Calculated properties

PET-OMat-S (machine-learned potential) gives Fe2IrPtNi4 (Pmm2) a shear modulus (Hill average) of 96.58 GPa, a Young's modulus (Hill average) of 228.6 GPa, a Poisson's ratio (Hill average) of 0.184, a longitudinal speed of sound in a polycrystal of 4.474 km/s, a transverse speed of sound in a polycrystal of 2.785 km/s and an elastic Debye temperature of 396.6 K.
SevenNet-0+D3(BJ) (machine-learned potential) gives hafnium germanate (HfGeO4) (Pc) a shear modulus (Hill average) of 82.62 GPa, a Young's modulus (Hill average) of 217.0 GPa, a Poisson's ratio (Hill average) of 0.313, a longitudinal speed of sound in a polycrystal of 6.060 km/s, a transverse speed of sound in a polycrystal of 3.161 km/s and an elastic Debye temperature of 480.1 K.
PET-OMat-S (machine-learned potential) predicts that the zirconium tantalum cobalt silicide ZrTaCoSi2 (I-4m2) has a shear modulus (Hill average) of 54.31 GPa, a Young's modulus (Hill average) of 146.8 GPa, an elastic constant C11 of 221.3 GPa, an elastic constant C12 of 144.6 GPa, an elastic constant C13 of 112.4 GPa and an elastic constant C33 of 300.8 GPa.
optB88-vdW predicts that HfSn3S7Se (Pm) has a shear modulus (Hill average) of 19.63 GPa, a Young's modulus (Hill average) of 49.30 GPa and a Poisson's ratio (Hill average) of 0.256.
PBE gives ordered Sc0.8Al0.2N (I4/mmm) a shear modulus (Hill average) of 155.8 GPa, a Young's modulus (Hill average) of 371.5 GPa, an elastic constant C11 of 417.2 GPa, an elastic constant C12 of 63.31 GPa, an elastic constant C13 of 116.5 GPa and an elastic constant C33 of 382.4 GPa.
PET-MAD-S 1.6 (machine-learned potential) gives NaSr2CBr (P4mm) a shear modulus (Hill average) of 13.90 GPa, a Young's modulus (Hill average) of 34.04 GPa, an elastic constant C11 of 62.85 GPa, an elastic constant C12 of 17.06 GPa, an elastic constant C13 of 1.25 GPa and an elastic constant C33 of 34.36 GPa.
MACE-MPA-0 (machine-learned potential) gives CaZrO2Se (P4/mmm) a shear modulus (Hill average) of 48.30 GPa, a Young's modulus (Hill average) of 124.5 GPa, an elastic constant C11 of 250.3 GPa, an elastic constant C12 of 69.89 GPa, an elastic constant C13 of 35.26 GPa and an elastic constant C33 of 143.5 GPa.
PET-OMat-S (machine-learned potential) gives ordered Hf0.5Ti0.5Si1.5Ge0.5 (Cm) a shear modulus (Hill average) of 80.19 GPa, a Young's modulus (Hill average) of 197.2 GPa, a Poisson's ratio (Hill average) of 0.230, a longitudinal speed of sound in a polycrystal of 5.840 km/s, a transverse speed of sound in a polycrystal of 3.459 km/s and an elastic Debye temperature of 454.4 K.
MACE-MPA-0 (machine-learned potential) gives the hafnium zirconium chromium nitride HfZr2CrN4 (P4mm) (remark: not the ground state) a shear modulus (Hill average) of 114.3 GPa, a Young's modulus (Hill average) of 297.8 GPa, an elastic constant C11 of 408.4 GPa, an elastic constant C12 of 189.9 GPa, an elastic constant C13 of 150.2 GPa and an elastic constant C33 of 467.5 GPa.
SevenNet-0 (machine-learned potential) predicts that Mg4CuSe5 (I4/mmm) has a shear modulus (Hill average) of 28.48 GPa, a Young's modulus (Hill average) of 73.90 GPa, an elastic constant C11 of 97.52 GPa, an elastic constant C12 of 39.75 GPa, an elastic constant C13 of 42.91 GPa and an elastic constant C33 of 101.6 GPa.
Experimentally, HgSe (F-43m) has a shear modulus of 14.8 GPa (isotropic average of measured elastic constants), a C44 of 22 GPa (at 300 K, by pulse-echo sound-velocity measurements) and a Debye temperature of 151 K (zincblende, from elastic constants, low-temperature limit). PBEsol+D3(BJ) gives zincblende mercury selenide (F-43m) a shear modulus (Hill average) of 15.83 GPa, a Young's modulus (Hill average) of 44.29 GPa, an elastic constant C44 of 24.22 GPa, a transverse speed of sound in a polycrystal of 1.374 km/s and an elastic Debye temperature of 153.1 K.
In the lab, AlScO3 (perovskite, Pnma) shows a shear modulus of 140 GPa (isotropic aggregate). MACE-MPA-0 (machine-learned potential) gives the aluminum scandium oxide AlScO3 (C2/m) a shear modulus (Hill average) of 80.97 GPa and a Young's modulus (Hill average) of 207.9 GPa.
PBE+D4 predicts that In3P2As (I-4m2) has a shear modulus (Hill average) of 29.09 GPa, a Young's modulus (Hill average) of 75.36 GPa, an elastic constant C11 of 107.0 GPa, an elastic constant C12 of 28.28 GPa and an elastic constant C13 of 48.87 GPa.
PET-OMat-S+D3(BJ) (machine-learned potential) predicts that BiSb3Se3Te3 (R3m) has a shear modulus (Hill average) of 18.50 GPa and a Young's modulus (Hill average) of 47.83 GPa.
PET-OMat-S (machine-learned potential) predicts that ScBi (Fm-3m) has a shear modulus (Hill average) of 26.03 GPa, a Young's modulus (Hill average) of 67.75 GPa, an elastic constant C11 of 124.0 GPa, an elastic constant C12 of 23.22 GPa and an elastic constant C44 of 16.18 GPa.
SevenNet-0 (machine-learned potential) predicts that ordered NaCl0.5Br0.5 (R-3m) (keeping the Ag2ClBr lattice) has a shear modulus (Hill average) of 14.38 GPa, a Young's modulus (Hill average) of 37.12 GPa, an elastic constant C11 of 47.28 GPa, an elastic constant C12 of 18.50 GPa, an elastic constant C13 of 22.45 GPa and an elastic constant C33 of 44.54 GPa.